SnSi5C6 (Cm)
functional: GFN1-xTB (tight binding)
calculated energy gap: 2.6 eV

Na3OCl (Pm-3m), +1% biaxial strain in the (001) plane
functional: DFT (LDA)
mass per unit volume: 2.331 g/cm^3
mean NN distance: 2.382 angstrom
minimum first-shell coordination distance d_min of Cl: 3.112 angstrom
longest Cl–neighbour distance in the first coordination sphere: 3.133 angstrom
lattice strain Δd/d0 of the (001) planes: -0.356 %

ordered W0.5Mo0.5Se2 (No. 187), +0.75% biaxial strain in the (0001) plane
functional: GFN1-xTB (tight binding)
wavenumber of the lowest-lying optical phonon at the Brillouin zone centre (negative if imaginary): 19.07 cm^-1

InGaZnO4 (No. 160), +1.6% biaxial strain in the (0001) plane
functional: DFT-HSE06
calculated lowest direct band-gap energy E_dir: 2.761 eV
measured: unstrained InGaZnO4 (R-3m): band gap = 3.27 eV (powder, optical gap)

AgCu7O4 (No. 166), -1.5% uniaxial strain along [1-100]
functional: PET-OMat-S+D3(BJ) (machine-learned potential)
strain energy: 0.050 meV atom⁻¹
uniaxial stress (tension positive): -0.111 GPa

Ni
functional: DFT-PBE
net magnetization: 0.6 μB per atom
measured: saturation moment per atom = 0.6 μB (fcc)

HfZr2NbO8 (No. 115), +3% biaxial strain in the (110) plane
functional: revTPSS
remark: doubtful
DOS near EF (about ±0.4 eV): 0.247 states/eV per atom

Pb2BiVO6 (P4/mmm)
functional: DFT-r2SCAN
remark: not the ground state; doubtful: it includes the strain energy of another functional's geometry
formation energy per atom: -1.5 eV/atom

ordered As0.5P1.5Ga0.5Al0.5 (No. 156)
functional: DFT-PBEsol
mass per unit volume: 3.377 g/cm^3
mean NN distance: 2.369 angstrom
lattice parameter along the a axis: 3.837 angstrom
c-axis length: 10.20 angstrom
mean distance between the arsenic site and the 4 closest atoms: 2.558 angstrom

γ-TiH (No. 131)
functional: PW91
volume per atom: 10 Å³/atom

In2NP (P-6m2)
functional: DFT (LDA)
volume per atom: 23 Å³/atom

ScLuBiAlO6 (No. 146)
functional: DFT-PBE
remark: without LO-TO splitting
highest Γ-point phonon frequency: 642 cm^-1

CsO3Cl (No. 31)
functional: DFT-PBE
lattice parameter along the a axis: 6.554 angstrom
b: 4.709 angstrom
c-axis length: 6.900 angstrom
mass per unit volume: 3.374 g/cm^3
mean NN distance: 1.869 angstrom
minimum first-shell coordination distance d_min of Cl: 1.510 angstrom
measured: CsO3Cl (R3m): density = 3.57 g/cm³

ordered In0.5Al0.5N (No. 8)
functional: DFT-PBEsol
Hill-averaged shear modulus GH: 78.00 GPa
E_VRH: 202.0 GPa

ordered PbS0.25Se0.75 (No. 123), -1.5% uniaxial strain along [001]
functional: GFN1-xTB (tight binding)
strain energy: 5.286 meV atom⁻¹
uniaxial stress (tension positive): -4.641 GPa

YAgMg (P-62m)
functional: AM05
DOS near EF (about ±0.2 eV): 0.977 states/eV per atom

W3MnCo4P4 (No. 6), +0.8% biaxial strain in the (010) plane
functional: DFT-PBEsol
longest Mn–neighbour distance in the first coordination sphere: 2.523 angstrom

Nb5S4 (No. 87)
functional: DFT-PBEsol
DOS near EF (about ±0.2 eV): 0.514 states/eV per atom

gamma-MoC (No. 187), at 12 GPa
functional: PET-OMat-S (machine-learned potential)
remark: without LO-TO splitting
highest Γ-point phonon frequency: 616 cm^-1

r-BN (No. 160)
functional: DFT (LDA)
Hill-averaged shear modulus GH: 98.67 GPa
E_VRH: 240.8 GPa
elastic stiffness c11: 924.9 GPa
elastic stiffness c12: 220.0 GPa
elastic stiffness c13: 0.83 GPa
measured: BN (cubic, F-43m): shear modulus = 409 GPa; BN (phase not stated): Young's modulus = 83 GPa (ceramic, hot pressed, about 5% porosity)

InTe, sheet, +0.5% biaxial strain in its plane
functional: DFT-PBEsol
IP: 5.5 eV

WMo2S4Se2 (No. 156), +0.75% uniaxial strain along [1-100]
functional: rev-vdW-DF2
calculated energy gap: 0.5 eV

Sc2Ni2SnTe (No. 160)
functional: DFT-PBE
remark: doubtful: the gap is so narrow that the bands may be inverted
directionally averaged hole effective mass (harmonic mean): 0.423 m₀

PtCu3 (Pm-3m)
functional: PET-OMat-S (machine-learned potential)
longitudinal sound speed in the polycrystalline material: 4.543 km s⁻¹
isotropic aggregate VS: 2.240 km s⁻¹
Debye temperature from elastic constants: 319.7 K